Task: estimate the PBEsol+D3(BJ) result for Al6 As4 P1 Sb1 (C222, no. 21) (remark: doubtful: it includes the strain energy of another functional's geometry).
Answer: ΔE<sub>f</sub> -0.31 eV atom⁻¹

In the lab, bulk O2 Ti1 (anatase, I41/amd) shows a band gap of 3.2 eV (bulk).
Q: What does HSE06 hybrid DFT give for the O2 Ti1 (010) surface (Pnma, no. 62) (7.5 Å thick film)?
A: The calculated energy band gap is 4.82 eV.

Q: What does DFT (PBE) give for a neutral C antisite on the N site (CN) in C1 N1 Ti2 (R-3m, no. 166) (relative to the pure elements, supercell of 28 atoms)?
A: The ΔE<sub>f</sub> is 1.70 eV.

Task: estimate the r2SCAN meta-GGA result for Hf1 O8 Ti1 V2 (Immm, no. 71).
Answer: total magnetic moment per atom 0.17 μ_B/atom

Q: What does DFT (PBEsol) give for Co1 Rh1 (P-6m2, no. 187)?
A: The total magnetic moment per atom is 1.23 μ_B/atom.

Task: estimate the r2SCAN meta-GGA result for the B2 TiCo (110) surface (4.2 Å thick film) (remark: doubtful).
Answer: electron work function 4.17 eV

Q: What does revPBE give for Ba1 Pt1 Sb1 (P-6m2, no. 187) (remark: doubtful)?
A: The density of states N(E) averaged over approximately E<sub>F</sub> ± 0.4 eV is 0.536 states/eV per atom.

Q: What does DFT (PBE) give for C substituting for N (site 2 of 6) in GaAl5N6 (Cm) (1 in 18)?
A: The unit cell dimension a is 11.47 Å, the b-axis length is 3.164 Å, the c is 7.459 Å, the average distance from the dopant site to its 4 nearest neighbors is 1.970 Å and the relative variation of the volume per atom is 0.940 %.

Q: What does DFT-LDA give for a neutral Al antisite on the Y site (AlY) in Al2 N3 Y1 (P-3m1, no. 164) (relative to the pure elements, supercell of 24 atoms) (remark: doubtful: it includes the strain energy of another functional's geometry)?
A: The ΔE<sub>f</sub> is 1.20 eV.

Q: What does DFT (PBE) give for Mn9Cu3CN2 (P-3m1)?
A: The density of states N(E) averaged over approximately E<sub>F</sub> ± 0.4 eV is 1.023 states/eV per atom, the spin polarization near E<sub>F</sub> is -8.05 % and the max. atomic spin moment m<sub>s</sub> is 1.867 Bohr magnetons.

Q: What does DFT-LDA give for a thin film exposing the (001) face of S1 Sr1 (approx. thickness 9 Å, Pb instead of the outermost Sr)?
A: The electron affinity is 3.81 eV.

Task: estimate the r2SCAN meta-GGA result for Al substituting for Pb in Sn3PbSe4 (Pm-3m) (1 in 4).
Answer: unit cell dimension a 6.002 Å and relative variation of the volume per atom -2.348 %

Experimentally, Bi2 Te3 (rhombohedral tetradymite, R-3m) has a band gap of 0.14 eV (film, 10 layers, 300 K, ARPES).
Q: What does vdW-DF-cx give for an atomically thin sheet of Bi2 Te3 (R-3m, no. 166) (2L)?
A: The calculated energy band gap is 0.55 eV.

Q: What does r2SCAN meta-GGA give for Ir5CoAl6 (Cmmm)?
A: The density of states N(E) averaged over approximately E<sub>F</sub> ± 0.4 eV is 0.191 states/eV per atom, the spin polarization near E<sub>F</sub> is 36.11 % and the max. atomic spin moment m<sub>s</sub> is 1.160 Bohr magnetons.

Q: What does PBE+D3 give for P incorporated on the Ge sublattice (PGe) (next to 4 Si) in C3 Ge4 Si7 (R3m, no. 160) (8.33% P substitution)?
A: The density of states N(E) averaged over approximately E<sub>F</sub> ± 0.4 eV is 0.140 states/eV per atom.

Q: What does DFT (PBEsol) give for Er1 Pt5 (Cmmm, no. 65)?
A: The unit cell dimension a is 5.280 Å, the b-axis length is 9.162 Å, the c is 4.392 Å, the ρ<sub>calc</sub> is 17.86 g/cm3, the ⟨d<sub>NN</sub>⟩ is 2.720 Å and the avg. distance from Er to its 18 NNs is 3.308 Å.

Q: What does PW91 give for a thin film exposing the (100) face of Ni3 Pd2 (t<sub>film</sub> ≈ 7 Å, surface ∥ parent {211}_cubic)?
A: The total magnetic moment per atom is 0.57 μ_B/atom.

Task: estimate the r2SCAN meta-GGA result for the Mg2 Pb1 (10-10) surface (P-3m1, no. 164) (11.7 Å thick film).
Answer: electron work function 3.62 eV

Task: estimate the PBE+D3(BJ) result for an atomically thin sheet of Mo2 Re1 S3 Se3 (Cm, no. 8) (2L).
Answer: vertical distance between the top and bottom atoms 9.690 Å and mean layer spacing 6.232 Å

Task: estimate the optB88-vdW result for MgCdIn3AlO8 (R3m).
Answer: electron effective mass m* 0.23 mₑ

Measurements on ZrO2 (phase not stated) find an electron affinity of 2.4 eV.
Q: What does DFT (PBEsol) give for the tetragonal ZrO<sub>2</sub> (100) surface (3.6 Å thick film)?
A: The electron affinity is 2.63 eV.

Task: estimate the HSE06@PBE result for a sheet of Bi2SSeTe (R3m) (2 layers).
Answer: calculated energy band gap 0.81 eV

Task: estimate the DFT (PBE) result for the FeB-type TiSi (010) surface (3.6 Å thick film).
Answer: surface energy 1.94 J/m²

Task: estimate the r2SCAN meta-GGA result for the Hf3 N6 Nb2 Ti1 (100) surface (C2/m, no. 12) (6.7 Å thick film) (remark: doubtful: it includes the strain energy of another functional's geometry).
Answer: surface energy 1.61 J/m²

Task: estimate the WC result for the As1 In3 P1 Sb1 (010) surface (Cm, no. 8) (6.6 Å thick film).
Answer: electron affinity 4.37 eV

Q: What does PW91 give for the (100) surface of Ga2Al3P3As2 (Imm2) (7.9 Å film) (remark: doubtful: it includes the strain energy of another functional's geometry)?
A: The surface energy is 0.76 J/m².

Task: estimate the DFT-LDA result for the (110) surface of zinc-blende SiGe (F-43m) (6.0 Å film, hydrogen-capped).
Answer: electron affinity 2.98 eV

Task: estimate the PBE+D3 result for the As1 Ga4 P2 Sb1 (11-20) surface (R3m, no. 160) (8.1 Å thick film) (remark: doubtful: it includes the strain energy of another functional's geometry).
Answer: surface energy 0.68 J/m²

Q: What does DFT (PBE) give for the (010) surface of Ti2CuAl3 (Cm) (5.8 Å film)?
A: The density of states N(E) averaged over approximately E<sub>F</sub> ± 0.2 eV is 1.015 states/eV per atom.

Q: What does DFT (PBEsol) give for Sb incorporated on the Ti sublattice (SbTi) in ecandrewsite (ZnTiO<sub>3</sub>) (1 out of 8)?
A: The net spin magnetization integrated over the cell is 0.926 Bohr magnetons and the max. atomic spin moment m<sub>s</sub> is 0.086 Bohr magnetons.

Q: What does revPBE give for an atomically thin sheet of I2 Pb1?
A: The electron affinity is 3.71 eV.

Q: What does PET-OMat-S (machine-learned potential) give for Ti substituting for Ta in ferroelectric LiTaO3 (R3c) (1 in 8)?
A: The substitution energy is 1.59 eV.